Simulation summary

compound & symmetry & case & lab value & functional & remark & result \\
\hline
Sc2InAl2N5 & Imm2 & (010) surface, 6.6 Å film & - & hybrid DFT (HSE06) & - & computed lowest direct bandgap 2.700 eV \\
trigonal Ba$_3$Nb$_2$O$_9$Sc & P$\bar{3}$m1, no. 164 & neutral O vacancy (next to 1 Nb and 1 Sc), 30-atom supercell & - & optPBE-vdW & - & electronic density of states near the Fermi level (within about 0.4 eV) 0.300 states/eV per atom \\
AuInZr & - & thin (10$\bar{1}$0)-oriented layer, thickness ≈ 12 Å, indices referred to the ordered cell, Cu substituted for the outermost Au & - & hybrid DFT (HSE06) & - & work function Φ 3.8 eV \\
(110)-oriented tetragonal HfZnZr$_4$ surface & P4/mmm, no. 123 & thickness t = 6.6 Å & - & hybrid DFT (HSE06) & doubtful: it includes the strain energy of another functional's geometry & γ$_{surf}$ 1.6 J m⁻² \\
wurtzite-derived magnesium germanium nitride & - & substitutional Co on the Ge site, 1 out of 8 & - & DFT-PBEsol & - & total spin moment m$_s$ of the cell 3 μ_B; maximum site-projected spin moment 1.840 μ_B \\
rhombohedral GaGeNi$_2$O$_6$ & R3, no. 146 & substitutional Al on the Ga site, 1 out of 4 & - & DFT (r2SCAN) & - & substitution energy -3.0 eV \\
TaNbCN & P3m1 & B substituting for C, 1 in 9 & - & DFT (r2SCAN) & - & substitution energy 1.5 eV \\
wurtzite zinc(II) sulfide & - & - & band gap 3.91 eV (2H, 2 K, gap at Gamma) & hybrid DFT (HSE06) & - & computed widest DOS gap near the Fermi level E$_F$ 3.455 eV; computed gap between the highest occupied and lowest unoccupied levels 3.455 eV \\
Pd6Zn2B & Fm-3m & (111) surface, 9.1 Å film & - & DFT-PBEsol & - & γ$_{surf}$ 1.5 J m⁻² \\
tetragonal Ni$_5$SiTi & P4/mmm, no. 123 & neutral Si on the Ti site, 28-atom supercell & - & DFT (r2SCAN) & - & electronic density of states near the Fermi level (within about 0.4 eV) 0.280 states/eV per atom \\
triclinic Ge$_2$SnTe$_4$ & P$\bar{1}$, no. 2 & substitutional Sb on the Ge site, 1 out of 10 & - & hybrid DFT (HSE06) & doubtful: it includes the strain energy of another functional's geometry & substitution energy -0.2 eV \\
tetragonal CaS$_4$Sr$_3$ & P4/mmm, no. 123 & substitutional Se on the S site (next to 6 Sr), 1 out of 16 & - & DFT (r2SCAN) & - & unit-cell edge length a 4.233 angstrom; cell parameter along the c axis 11.94 angstrom; average bond length at the dopant site (6 nearest neighbors) 3.046 angstrom; relative change in volume per atom 0.827 % \\
triclinic Bi$_3$S$_2$Sb$_3$Te$_7$ & P1, no. 1 & two-dimensional crystal, 2 layers thick & - & r2SCAN+D3(BJ) & - & effective mass of electrons 0.21 m_e \\
(10$\bar{1}$0)-oriented rhombohedral discandium trisulfide surface & R$\bar{3}$c, no. 167 & thickness t = 5.5 Å & - & DFT (r2SCAN) & - & electron affinity (EA) 4.8 eV \\
tetragonal PdSi$_2$Ti$_2$ & P4/mbm, no. 127 & neutral Ti vacancy, 30-atom supercell & - & OFR2 & - & electronic density of states near the Fermi level (within about 0.4 eV) 0.604 states/eV per atom \\
orthorhombic titanium(II) telluride & Pnma, no. 62 & - & TiTe (P63/mmc): volume 20.34 Å³/atom (diffraction) & DFT (LDA) & - & V/N 20 Å^3/atom \\